Simulation summary

Compound  Symmetry  System  experiment  Functional  Remark  Result
CsRbSe  P41  -  -  r2SCAN+rVV10  -  average volume per atom 43.8 A^3/atom
manganese(III) fluoride  C2/c  start: HSE06  -  DFT (HSE06)  -  HSE06 band gap before the G0W0 quasiparticle correction 2.38 eV
Ba<sub>2</sub>NiTeO<sub>6</sub>  Fm-3m  -  -  r2SCAN meta-GGA  -  calculated minimum direct energy gap 1.93 eV
Cs<sub>2</sub>FeAs<sub>2</sub>  Ibam  -  -  r2SCAN meta-GGA  -  E<sub>f</sub> -0.43 eV/atom
CoO(OH)  Pna21  -  CoO(OH) (P63/mmc): volume = 7.77 Å³/atom (diffraction)  r2SCAN+rVV10  -  average volume per atom 6.8 A^3/atom
Na<sub>4</sub>SnO<sub>3</sub>  P-1  -  -  GGA-PBE  -  E<sub>f</sub> -1.37 eV/atom
trimolybdenum phosphide  I-42m  -  volume = 14.46 Å³/atom (173 K, diffraction)  r2SCAN meta-GGA  -  average volume per atom 14.4 A^3/atom
BiIrSe  Pca2<sub>1</sub>  -  -  r2SCAN, from the elastic constants  -  longitudinal elastic wave velocity of the polycrystalline aggregate 4.31 km s⁻¹; polycrystalline transverse sound velocity 2.48 km s⁻¹; Debye characteristic temperature from elastic data 295 K
double perovskite Ba<sub>2</sub>MnMoO<sub>6</sub>  -  -  -  r2SCAN+U+rVV10  -  min(donor d weight at VB edge, acceptor d weight at CB edge) 54 %
iridium diarsenide  Pa-3  -  -  GGA-PBE  -  net spin moment 0.00 Bohr magnetons per atom
calcite lutetium borate  -  -  -  HSE06 hybrid DFT  -  calculated energy band gap 7.00 eV
Sr2VO3Cl  P4/nmm  -  -  r2SCAN+rVV10  -  net spin moment 0.00 Bohr magnetons per atom
MgSbO<sub>3</sub>(OH)  Pm  -  -  r2SCAN meta-GGA  -  average volume per atom 9.8 A^3/atom
ZrFe4P2  P42/mnm  -  -  HSE06 hybrid DFT  -  calculated energy band gap 0.00 eV
(SClF2)(AsF6)  P21  -  -  r2SCAN+D4  -  E<sub>f</sub> -1.91 eV/atom
RbNbS<sub>2</sub>  P6<sub>3</sub>/mmc  -  -  r2SCAN meta-GGA  -  mass density 4.76 g/cm^3; ΔE vs. competing phases 54 meV per atom; cohesive energy per atom 4.61 eV/atom
tetragonal zirconium oxysulfide  P4/nmm  -  ZrOS (phase not stated): density = 4.87 g/cm³  r2SCAN meta-GGA  -  mass density 5.60 g/cm^3; ΔE vs. competing phases 30 meV per atom
ThCo<sub>2</sub>B<sub>6</sub>  Immm  -  -  r2SCAN meta-GGA  -  E<sub>f</sub> -0.44 eV/atom
MgMnN<sub>2</sub>  Fd-3m  -  -  r2SCAN meta-GGA  -  mass density 4.93 g/cm^3; ΔE vs. competing phases -165 meV per atom; cohesive energy per atom 4.48 eV/atom
BaH<sub>3</sub>BO<sub>4</sub>  R3  -  -  r2SCAN+rVV10  -  average volume per atom 10.2 A^3/atom
Sr<sub>2</sub>Fe<sub>4</sub>CP<sub>3</sub>  Amm2  -  -  r2SCAN meta-GGA  -  E<sub>f</sub> -0.55 eV/atom
Cd6RhCl3  #167  -  -  r2SCAN+rVV10  -  calculated energy band gap 0.00 eV
CuPO<sub>4</sub>  C2/c  -  -  r2SCAN meta-GGA  -  E<sub>f</sub> -1.59 eV/atom
barium zirconium selenide  Fddd  -  -  r2SCAN+rVV10  -  mass density 4.88 g/cm^3; ΔE vs. competing phases 180 meV per atom; cohesive energy per atom 5.05 eV/atom
TiI2F2  #71  -  -  r2SCAN+D4  -  average volume per atom 27.4 A^3/atom
Co<sub>2</sub>Mn<sub>2</sub>TeSe<sub>3</sub>  P-3m1  -  -  r2SCAN+rVV10  the magnetic order is undecided  largest atom-resolved magnetic moment 4.21 Bohr magnetons; magnetisation μ<sub>0M</sub> 0.79 T; absolute spin polarisation at the Fermi level 100 %; energetic preference for ferromagnetism over the lowest-lying alternative ordering -3 meV per magnetic atom
Ca2Ni3O6  C2/m  -  -  r2SCAN meta-GGA  the magnetic order is undecided  net spin moment 0.00 Bohr magnetons per atom
La<sub>2</sub>Cu<sub>2</sub>In  P4/mbm  -  -  r2SCAN meta-GGA  -  E<sub>f</sub> -0.37 eV/atom
BaLu2O4  Pnma  -  -  r2SCAN meta-GGA  -  E<sub>f</sub> -3.58 eV/atom
LiBaLaWO<sub>6</sub>  P1  -  -  DD-r2SCANH with spin-orbit coupling  -  offset of the lowest direct gap above the band gap computed with DD-r²SCANH 0.06 eV
KNb(AsO4)2  Pnma  -  -  r2SCAN+rVV10  -  net spin moment 0.00 Bohr magnetons per atom
SrMn<sub>2</sub>SbAs  I4mm  -  -  r2SCAN meta-GGA  -  average volume per atom 24.1 A^3/atom